crystal  space group  system  theory  calculated E_g [eV]  measured
GaAlBi2  P3m1  -  WC  0.00  -
Ce2GdO3  P-3m1  -  DFT (PBEsol)  0.00  -
Ge3Si3N8  P-6  +2% uniaxial strain along [0001]  HSE06@PBE  4.19  -
stishovite (SiO2)  -  -  DFT (PBE)  5.01  optical gap = 8.75 eV (single crystal, 290 K, optical absorption threshold)